Measurements on Cu3SbS4 (I-42m) find a formation enthalpy of -248 kJ/mol (powder, 298 K, EMF). enargite-type Cu₃SbS₄ was studied in r²SCAN, where its formation energy per atom equals -0.30 eV/atom. NiSi(OH)6 (R3) was studied in r²SCAN+U+rVV10, where its formation energy per atom equals -1.51 eV/atom. Within r²SCAN+D3, orthorhombic I (Ccce, no. 68) is found to have a formation energy per atom of 0.04 eV/atom. triclinic NbTeICl₂ (P1̄, no. 2) was studied in r²SCAN+D4, where its formation energy per atom equals -1.03 eV/atom.